* tetragonal MgCu2O4 (I4_1/a, no. 88): r2SCAN meta-GGA volumetric mass density 5.331 g/cc, average nearest-neighbor distance 1.871 Å, unit-cell edge length a 5.368 Å, unit-cell edge length c 9.313 Å, average distance from the Mg site to its 8 nearest neighbors 2.260 Å
* orthorhombic Ti2Ru3Al (Cmmm, no. 65): r2SCAN meta-GGA volumetric mass density 8.413 g/cc, average nearest-neighbor distance 2.612 Å, unit-cell edge length a 4.280 Å, lattice parameter b 12.86 Å, unit-cell edge length c 3.055 Å, average distance from the Ti site to its 14 nearest neighbors 2.808 Å
* orthorhombic BaNiGe (Pnma, no. 62): r2SCAN meta-GGA volumetric mass density 5.658 g/cc, average nearest-neighbor distance 2.592 Å, unit-cell edge length a 7.734 Å, lattice parameter b 4.193 Å, unit-cell edge length c 9.726 Å, average distance from the Ni site to its 4 nearest neighbors 2.386 Å; vs measured: a = 5.969, b = 4.195, c = 11.993 Å (orthorhombic anti-SnFCl type, 300 K, Pnma setting, X-ray diffraction, on the paper's own axes)
* cubic spinel germanium nitride, +2% uniaxial strain along [001]: HSE06 hybrid DFT volumetric mass density 6.567 g/cc, average nearest-neighbor distance 1.918 Å, minimum distance from Ge to its nearest neighbors 1.894 Å, longest Ge bond length in the first coordination shell 2.013 Å, average strain perpendicular to the loading direction -0.572 %; vs measured: unstrained Ge3N4 (γ, spinel, Fd-3m): density = 6.57 g/cm³